With HSE06@PBE, we obtain for Na2TaAsO6 in R-3 a calculated band gap Eg of 4.1 eV.

Calculations on LaNiGa2 in Cmmm (+0.75% biaxial strain in the (001) plane) with DFT-LDA yield a volume per atom of 19 Å³ per atom.

Calculations on Ca6HfO8 in Fm-3m with DFT (PBEsol) yield an effective mass of electrons of 0.68 m_0.

With r2SCAN meta-GGA, we obtain for Pb2TiHfO6 in P4mm a calculated direct band gap of 2.283 eV.

Calculations on BiSnSbS4 in R3m with DFT-LDA (remark: doubtful: it relaxed to a cell whose proportions differ from the given one's by over 8%) yield a min. optical phonon freq. at Γ (imag. as negative) of 20.53 cm⁻¹.

With DFT (PBE), we obtain for SiC in P-6m2 a volume per atom of 11 Å³ per atom. In the lab, SiC (R3m) shows a volume of 10.33 Å³/atom (diffraction).

Calculations on MoWSi4 in P4/mmm with DFT (PBEsol) yield a ΔHf of -0.5 eV/atom.

Calculations on ZrCl4 in P2/c (+2.4% [001]/[010] shear strain) with PBE+D3(BJ) yield a total energy per atom referenced to zero strain of 0.482 meV atom⁻¹ and a shear component of the stress tensor of 0.254 GPa.

With CHGNet 0.3.0 (machine-learned potential), we obtain for WRuN2 in R-3m a volume per atom of 11 Å³ per atom.

Calculations on CsLiSnN2 in P-4m2 (-0.5% biaxial strain in the (001) plane) with GW (G0W0@PBE) yield a calculated direct band gap of 1.480 eV.

With DFT (PBEsol), we obtain for Sn2Ge5Si in Pm a volume per atom of 25 Å³ per atom.

Calculations on ZnCd3S2Se2 in Cmm2 with DFT (PBEsol) yield a lattice parameter along the a axis of 8.222 Å, a cell length b of 8.282 Å, a c of 5.835 Å, a crystal density of 5.221 g/cm³ and a nearest-neighbor distance averaged over all atoms of 2.443 Å.

Calculations on Pd4GeSi in P-6m2 (at 2.5 GPa) with AM05 yield an electronic density of states near the Fermi level (within about 0.2 eV) of 0.458 states/eV per atom.

With MACE-MPA-0 (machine-learned potential), we obtain for HfTiSe4 in P-4m2 a volume per atom of 23 Å³ per atom.

Calculations on Sc4YN5 in Immm with PET-OMAD-S+D3(BJ) (machine-learned potential) yield a volume per atom of 12 Å³ per atom.

With DFT (PBEsol), we obtain for AlCuRu in Fmmm (uniaxially strained by +2.4% along [001], zero transverse strain) a nearest-neighbor distance averaged over all atoms of 2.377 Å, a shortest Ru–neighbor distance in the first coordination shell of 2.358 Å and a longest Ru–neighbour distance in the first coordination sphere of 2.941 Å.

Calculations on AlNbTiC in P-6m2 with r2SCAN meta-GGA yield a ΔHf of -0.8 eV/atom.

Calculations on PdNi7 in Fm-3m with AM05 (remark: doubtful: it includes the strain energy of another functional's geometry) yield a ΔHf of 0.0 eV/atom.

With PBE0@PBE, we obtain for AlInN2 in R3m a calculated band gap Eg of 2.5 eV. In the lab, Al0.5In0.5N (alloy, wurtzite, P63mc) shows an optical gap of 2.56 eV (film, sputtered on sapphire, degenerate n-type 10^20-10^21 cm-3, Burstein-Moss shifted).

With DFT (PBEsol), we obtain for L12 Pd3Ti a min. optical phonon freq. at Γ (imag. as negative) of 143.9 cm⁻¹.

Calculations on Co7Mo3Ti3 in R3m (ε_biax = -0.75% in the (11-20) plane) with PET-OMAD-S (machine-learned potential) yield a volume per atom of 12 Å³ per atom.

With GFN1-xTB (tight binding), we obtain for ZrS2 in P2_1/c a volume per atom of 21 Å³ per atom.

Calculations on Hg4Se3Te in P3m1 with DFT-LDA yield an elastic stiffness constant C44 of 11.88 GPa, a Voigt-Reuss-Hill Poisson ratio ν_VRH of 0.380, a longitudinal sound velocity vl (polycrystalline) of 2.958 km s⁻¹, a speed of sound (shear waves, polycrystal) of 1.302 km s⁻¹ and a θD^el of 141.6 K.

With LDA (VWN), we obtain for ReWS2Te2 in P-6m2 (at a pressure of 1 GPa) an electronic density of states near the Fermi level (within about 0.2 eV) of 0.346 states/eV per atom.

Calculations on Ni2MgO3 in P-3m1 with r2SCAN meta-GGA yield a magnetic moment per atom of 0.7 μB per atom.

With DFT (PBE), we obtain for alpha-Ti (-2.4% (10-10) biaxial strain, out-of-plane dimension fixed) an electronic density of states near the Fermi level (within about 0.2 eV) of 0.991 states/eV per atom and a mean magnitude of the group velocity on the Fermi surface of 2.731 10⁵ m/s.

With HSE06 hybrid DFT, we obtain for Ga4P3As in Amm2 a calculated band gap Eg of 2.1 eV. In experiments on GaP0.75As0.25 (alloy, F-43m), the band gap is 2.12 eV (300 K, indirect, single-crystal epitaxial film, optical measurement).

With PBEsol+U, we obtain for FeLaCa2O6 in R-3 a magnetic moment per atom of 0.3 μB per atom.

Calculations on Ru2ClBr5 in Amm2 ([100] axis strained uniaxially by -0.5%) with PBE+D3(BJ) yield a calculated band gap Eg of 0.0 eV.

Calculations on RuHfPb2O6 in I4/m (ε_biax = +2.4% in the (110) plane) with DFT (PBE) yield a magnetic moment per atom of 0.2 μB per atom.

With r2SCAN meta-GGA, we obtain for OsHfSi in P-62m (uniaxially strained by +2.4% along [11-20], zero transverse strain) a nearest-neighbor distance averaged over all atoms of 2.580 Å, a shortest Si–neighbor distance in the first coordination shell of 2.476 Å and a longest Si–neighbour distance in the first coordination sphere of 2.783 Å.

Calculations on RhPtPb4 in I422 (+6.75% shear strain between [001] and [110]) with vdW-DF-cx yield an electronic density of states near the Fermi level (within about 0.2 eV) of 0.585 states/eV per atom.